- YBaS₂F (P4/mmm): PET-MAD-S 1.6+D3(BJ) (machine-learned potential) V/N 24.6 Å3/atom
- VMnSe₄ (P2/m): rVV10 V/N 21.3 Å3/atom
- Au₃Hf₂Mg (P4/mmm): r2SCAN+rVV10 V/N 18.4 Å3/atom
- ordered CdSe₀.₄Te₀.₆ (R3m): Stillinger-Weber (force field) V/N 31.4 Å3/atom
- Zn₅S₂SeTe₂ (Cm), biaxially strained by +1% in the (001) plane: HSE06 V/N 24.2 Å3/atom
- Mn₂YGe₂ (I4/mmm): HSE06 V/N 19.0 Å3/atom
- Ga₂NSb (Pmc2₁), +2.4% strain applied along the [100] axis: HISS V/N 18.5 Å3/atom
- Al₃Ru₃W₂ (Amm2): r2SCAN V/N 14.4 Å3/atom
- ZrK₂F₆ (P-31m): r2SCAN V/N 18.2 Å3/atom; vs lab value: ZrK2F6 (Cmcm): volume 14.46 Å³/atom (diffraction)
- HfTi3Al2 (P-3m1): r2SCAN V/N 17.3 Å3/atom
- PtCd₂O₄ (Pbam): MACE-MPA-0 (machine-learned potential) V/N 12.9 Å3/atom
- GaTlAg₂O₄ (P-3m1): PBEsol V/N 13.8 Å3/atom
- Co2As2O7 (C2/m), at 15 GPa: PBEsol0 V/N 10.5 Å3/atom; vs lab value: Co2As2O7 (P-1) at ambient pressure: volume 11.81 Å³/atom (295 K, diffraction)
- V₃NbY₄Si₄ (I-42m): r2SCAN (remark: doubtful) V/N 19.6 Å3/atom
- ordered ZnS₀.₂₅Se₀.₇₅ (P-43m), at p = 6 GPa: LDA V/N 19.3 Å3/atom
- In₂ZnGeN₄ (I-42m): r2SCAN V/N 13.4 Å3/atom
- ordered AlAs₀.₂Sb₀.₈ (R3m), at p = 6 GPa: PET-MAD-S 1.6 (machine-learned potential) V/N 25.7 Å3/atom
- NbIn₆SbTe₄ (C2/m): HSE06 V/N 28.7 Å3/atom
- Ag3AlGa2Se6 (P31m): PET-OMat-S (machine-learned potential) V/N 22.5 Å3/atom
- SnIn₃AgAu (Pmm2), at p = 4.5 GPa: HISS V/N 22.7 Å3/atom
- GeIBr (C2/m): rVV10 V/N 33.5 Å3/atom
- Mg2AgZn2Hg (C2/m), +1.5% biaxial strain in the (001) plane: r2SCAN V/N 18.6 Å3/atom
- Ag₂SrBaP₂ (P-3m1), biaxially strained by -1.2% in the (0001) plane: PBEsol+SOC V/N 23.4 Å3/atom
- ordered In₀.₈Ga₀.₂Sb (R3m): HISS V/N 33.2 Å3/atom
- PdFr₂H₆ (Fm-3m), at p = 3 GPa: PET-MAD-S 1.6 (machine-learned potential) V/N 19.3 Å3/atom
- CuPd₂Zr (I4/mmm): MACE-MPA-0 (machine-learned potential) V/N 16.0 Å3/atom
- SiSn (Cm): LDA V/N 25.6 Å3/atom
- ordered Sc₀.₇₅Al₀.₂₅N (Cmmm), biaxially strained by -1.5% in the (001) plane: PBEsol V/N 10.2 Å3/atom
- VY₂AsO₈ (I-4m2): PET-OMat-S (machine-learned potential) V/N 13.6 Å3/atom
- Al₂Pt₄ZrY (P-6m2): r2SCAN V/N 17.9 Å3/atom
- YSrB₂O₆ (R-3): PBEsol V/N 13.1 Å3/atom
- RuTa₂ (I4/mcm): PBEsol V/N 16.9 Å3/atom